Computed values

Within DD-r²SCANH with spin-orbit coupling, Li5PSe4Cl2 (space group Amm2, no. 38) is found to have a calculated band-gap energy of 3.41 eV.
KI4 (space group P4/mcc, no. 124) was studied in GGA-PBE, where its crystallographic density Dx equals 3.80 g/cm^3, its ΔE vs. competing phases equals 175 meV per atom, its cohesive energy Ec equals 1.66 eV per atom and its N(EF) equals 1.36 per eV per atom.
VCr2AlC2 (space group P6_3/mmc, no. 194) was studied in r²SCAN, where its crystallographic density Dx equals 5.27 g/cm^3, its ΔE vs. competing phases equals -14 meV per atom, its cohesive energy Ec equals 5.38 eV per atom and its N(EF) equals 0.48 per eV per atom.
Within DD-RSH-CAM with spin-orbit coupling, CdZn2PBr3 (space group Pm, no. 6) is found to have a calculated lowest direct band-to-band transition energy minus band gap in DD-RSH-CAM of 0.00 eV.
Within r²SCAN+rVV10, SrBi2O4 (space group R-3m, no. 166) is found to have a magnetic moment per atom of 0.00 μB per atom.
layered perovskite KLaTiO4 was studied in a calculation of effective masses (r²SCAN on HSE06's structure, without spin-orbit coupling), where its avg. mh* equals 8.17 m₀, its DOS effective mass of electrons mde equals 2.37 m₀, its electron effective mass in the lightest direction equals 0.60 m₀, its splitting between the lowest and next conduction bands at the conduction band minimum equals 0.00 eV, its DOS effective mass md* for holes equals 16.29 m₀ and its minimum eigenvalue of the hole effective-mass tensor equals 5.96 m₀.
Within r²SCAN+rVV10, from the optical spectrum, CaAuZn (space group Pnma, no. 62) is found to have an intraband plasma energy ħω_p of 5.00 eV.
Within r²SCAN+rVV10, sodium zinc antimonide (NaZnSb) (space group P4/nmm, no. 129) is found to have a −ε′/ε″ (633 nm) of 0.00, a reflectivity R(λ = 633 nm) of 40 %, a visible light transmission (VLT) at 10 nm film thickness of 31 %, a reflectance contrast between polarisations at 633 nm of 6 points, an average interband ε2 from 800 to 2500 nm of 0.4 and an average C_abs/V of a small sphere in water (λ = 700–1350 nm) of 0.3 μm² per μm³.
Experimentally, PbBrF (P4/nmm) has a volume of 22.10 Å³/atom (diffraction). PbBrF (space group P4/nmm) was studied in rev-vdW-DF2, where its average volume per atom equals 22.3 Å³/atom.
Within PET-OMAD, anharmonic (SCPH) (on a structure that the potential relaxed and DFT didn't), PbGeTe2 (space group R-3m, no. 166) (temperature: 300) is found to have a static ω_min in the supercell (SCPH, ML potential, T = 300 K) of 25 1/cm, a static frequency of the softest cell-doubling mode at 300 K (SCPH, machine-learned potential) of 29 1/cm, a lowest static optical phonon frequency at Γ, if that mode is polar (SCPH, ML potential, 300 K) of 41 1/cm, a lattice anharmonicity σ from SCPH calculations at 300 K with a machine-learned force field of 0.35, a vibrational contribution to the free energy at 300 K by SCPH with a machine-learned force field (MLFF) of -78.3 meV per atom and a lowest temperature of dynamical stability from SCPH with an MLIP of 0.0 K.
Within HSE06, Ba2InTaO6 (space group Fm-3m) is found to have a calculated band-gap energy of 5.91 eV.
Within GGA-PBEsol, Sc2ON (space group P4/mmm, no. 123) is found to have an electron-phonon resistivity at 300 K of 11.2 uOhm cm.